Calculated properties

compound & symmetry & system & theory & remark & result & experiment \\
\hline
HfMoCN(11-20) slab & P3m1, No. 156 & 7.4 Å film & DFT (PBE) & - & work function 3.88 eV & - \\
Ga6P5N & Cm & - & HSE06@PBE & - & calculated band gap E$_{g}$ 0.76 eV & - \\
B2 AlRu & Pm-3m & (110) surface, 8.5 Å film & DFT (r2SCAN) & doubtful: it includes the strain energy of another functional's geometry & E$_{surf}$ 2.43 J/m^2 & - \\
CoNi$_{3}$Al$_{4}$ & Fmmm, No. 69 & cadmium substitutional on aluminum (Cd$_{Al}$) (site 1 of 3), 6.25% Cd & DFT (PBE) & doubtful & net spin magnetisation per cell 3.171 μB & - \\
ZrSi$_{2}$ & Cmcm, No. 63 & zinc substitutional on silicon (Zn$_{Si}$) (next to 4 Si and 4 Zr), under +1.2% of biaxial strain in the (001) plane, 1 in 20 & DFT (PBE) & - & DOS within ~0.4 eV of E$_{F}$ 0.230 states/eV per atom & - \\
BeZrB & - & (11-20) film, about 8 Å thick (on the ordered crystal's own axes), with Ga for the outermost Be & DFT (PBEsol) & - & mean distance to the closest neighbouring atom 2.107 Å; geometric thickness (center to center of the outermost atoms) 7.710 Å; minimum distance d$_{min}$ from a substitution site to any atom in the rest of the slab 2.109 Å & - \\
ordered Hf$_{0.2}$Ti$_{0.8}$N & C2/m, No. 12 & neutral vacant titanium site (Va$_{Ti}$) (site 1 of 2), 30-atom cell, from the pure elements & PET-OMat-S (machine-learned potential) & - & formation enthalpy 2.89 eV & - \\
In$_{3}$Ga$_{3}$Se$_{4}$Te$_{2}$ & Cm, No. 8 & ultrathin sheet, 2 layers & DFT (LDA) & doubtful & ionisation energy 5.46 eV & - \\
ordered PbS$_{0.75}$Te$_{0.25}$(100) slab & C2/m, No. 12 & 21.3 Å film & HSE06@PBE & - & ionisation energy 5.42 eV & - \\
ordered Ga$_{0.5}$Al$_{0.5}$Sb & Pmc2$_{1}$, No. 26 & - & DFT (PBEsol) & - & bulk modulus K 53 GPa & - \\
FeSi-type PtGa & - & - & PET-MAD-S 1.6 (machine-learned potential) & - & formation energy per atom -0.67 eV/atom & formation enthalpy -114.6 kJ/mol (298 K, direct synthesis calorimetry) \\
alpha-V2O5 & Pmmn & (010) surface, 11.7 Å film & hybrid DFT (HSE06) & - & electron affinity χ 5.05 eV & V2O5 (Pmmn): electron affinity 6.46 eV \\
MnP-type VS(001) slab & - & 5.7 Å film & PET-OMat-S (machine-learned potential) & - & E$_{surf}$ 0.75 J/m^2 & - \\
CsLiTeO$_{4}$(100) slab & I-4, No. 82 & 15.1 Å film & PBE+D3(BJ) & - & ionisation energy 6.70 eV & - \\
rock-salt PbSe & Fm-3m & (001) surface, 15.3 Å film & PW91 & - & E$_{surf}$ 0.20 J/m^2 & - \\
rock salt MgSe(110) slab & - & 9.7 Å film & LAK & doubtful: it includes the strain energy of another functional's geometry & E$_{surf}$ 0.79 J/m^2 & - \\
ordered Ge$_{0.5}$Si$_{0.5}$O$_{2}$ & C2, No. 5 & fluorine substitutional on oxygen (F$_{O}$) (site 5 of 5), 1 in 24 & DFT (LDA) & doubtful: it includes the strain energy of another functional's geometry & substitutional energy 2.61 eV & - \\
CoFe & Pm-3m & (110) surface, 11.9 Å film & DFT (PBEsol) & - & work function 4.97 eV & - \\
GaP & R-3m, No. 166 & neutral gallium self-interstitial (Ga$_{i}$), 28-atom cell & DFT (PBE) & - & largest atomic shift in the host crystal 0.211 Å & - \\
Cs4NF & C2/m & (010) surface, 4.5 Å film & DFT (PBE) & - & mean distance to the closest neighbouring atom 2.731 Å; film thickness measured between the outermost atomic centers 2.902 Å; min. internuclear distance 2.710 Å & - \\
Tl3VSe3S & R3m & - & MACE-MPA-0 (machine-learned potential) & - & mean atomic volume 29.1 A^3/atom & - \\
ordered Hg$_{0.4}$Zn$_{0.6}$S$_{0.8}$Se$_{0.2}$ & Cm, No. 8 & - & DFT (r2SCAN) & - & lattice constant a 6.892 Å; lattice parameter b 3.979 Å; c-axis length 16.68 Å & - \\
ZrPdSn(110) slab & F-43m, No. 216 & 6.7 Å film & MACE-MPA-0+D3(BJ) (machine-learned potential) & - & E$_{surf}$ 1.86 J/m^2 & - \\
Bi2Pd & I4/mmm & Sb substituting for Bi, under -1.2% of biaxial strain in the (001) plane, 1 in 18 & PBE+D3(BJ) & - & substitutional energy 0.00 eV & - \\